DFT results

Calculations on orthorhombic barium hexafluorotitanate (space group Cmme) with SevenNet-l3i5+D3(BJ) (machine-learned potential) yield a V/N of 14 Å3/atom.
With WC, we obtain for tetragonal BaPb2MgO (space group P4/mmm) a V/N of 27 Å3/atom.
With HISS, we obtain for Sc2ZrN2 (space group Immm) a V/N of 14 Å3/atom.
With LAK, we obtain for RuAl2 (space group Fddd) a V/N of 14 Å3/atom.
With PBEsol, we obtain for monoclinic ordered Ga0.5Al0.5As (space group Cm) a V/N of 23 Å3/atom.
With BEEF-vdW, we obtain for trigonal SrPtSeO6 (space group P312) a V/N of 14 Å3/atom.
With r2SCAN+D3(BJ), we obtain for 2H-niobium diselenide (biaxially strained by +4.5% in the (0001) plane) a V/N of 24 Å3/atom. Experiment gives unstrained NbSe2 (P63/mmc) a volume of 21.44 Å³/atom (diffraction).
Calculations on TiZn (space group P4/nmm) with PBEsol yield a V/N of 15 Å3/atom.
Calculations on RbIrS2 (space group P-3m1) with r2SCAN yield a V/N of 21 Å3/atom.
Calculations on rhombohedral Ag5Sn (space group R32) with PET-MAD-S 1.6 (machine-learned potential) yield a V/N of 18 Å3/atom.
Calculations on orthorhombic TiVGaAl (space group Pmmm) with MACE-MPA-0 (machine-learned potential) yield a V/N of 15 Å3/atom.
With r2SCAN, we obtain for rhombohedral CaNbO3 (space group R-3c) a V/N of 12 Å3/atom.
With r2SCAN+SOC, we obtain for orthorhombic Ba4Pd2CuAuP4 (space group Imm2) a V/N of 24 Å3/atom.
Calculations on SiO2 (space group I41/amd) with PET-OMAD-S (machine-learned potential) yield a V/N of 9 Å3/atom. In the lab, SiO2 (P3121) shows a volume of 12.58 Å³/atom (diffraction).
With r2SCAN+D3(BJ), we obtain for triclinic iodine trichloride (space group P-1) a V/N of 30 Å3/atom. In experiments on it, the volume is 29.24 Å³/atom (123 K, diffraction).
With PET-OMAD-S (machine-learned potential), we obtain for tetragonal aluminum phosphide (space group I4mm) a V/N of 17 Å3/atom.
Calculations on tetragonal NbTaSi (space group I4/mmm) with HSE03 yield a V/N of 17 Å3/atom.
Calculations on orthorhombic ScGaAlN3 (space group Imm2) (under 7.5 GPa pressure) with r2SCAN yield a V/N of 9 Å3/atom.
With MS2, we obtain for rhombohedral ordered In0.5Al0.5P0.5As0.5 (space group R3m) (biaxially strained by -1% in the (0001) plane) a V/N of 24 Å3/atom.
With PBEsol, we obtain for VTaC (space group R3m) a V/N of 12 Å3/atom.
With LDA, we obtain for trigonal AlB3P2As2 (space group P3m1) (biaxially strained by +2% in the (0001) plane) a V/N of 15 Å3/atom.
With B3LYP+SOC, we obtain for CdIn2GeSbAs3 (space group Cm) (+0.75% uniaxial strain along [010]) a V/N of 30 Å3/atom.
Calculations on HfHgSe2 (space group P3m1) with PET-OMat-S (machine-learned potential) yield a V/N of 32 Å3/atom.
Calculations on cubic HfNbCr4 (space group F-43m) with HSE06 yield a V/N of 14 Å3/atom.
Calculations on tetragonal Zr2TiRh (space group P4/mmm) with r2SCAN yield a V/N of 19 Å3/atom.
With r2SCAN, we obtain for tetragonal AgInGeS4 (space group I-4) a V/N of 25 Å3/atom.
Calculations on cubic MgY3N (space group Pm-3m) (biaxially strained by +3% in the (001) plane) with PET-OMAD-S (machine-learned potential) yield a V/N of 23 Å3/atom.
Calculations on YSc2InN4 (space group I4/mmm) (+2% uniaxial strain along [110]) with PET-MAD-S 1.6 (machine-learned potential) yield a V/N of 13 Å3/atom.
Calculations on hexagonal Hf2ZrRuN4 (space group P-6m2) with PET-MAD-S 1.6 (machine-learned potential) yield a V/N of 11 Å3/atom.
With PBEsol, we obtain for orthorhombic niobium (space group Fddd) (biaxially strained by -0.75% in the (010) plane) a V/N of 18 Å3/atom. In the lab, unstrained Nb (Im-3m) shows a volume of 18.56 Å³/atom (diffraction).
Calculations on tetragonal barium triselenide (space group P-421m) with HISS yield a V/N of 29 Å3/atom. Experiment gives it a volume of 28.15 Å³/atom (diffraction).
With PBEsol, we obtain for orthorhombic Ba2SrS3 (space group Immm) a V/N of 30 Å3/atom.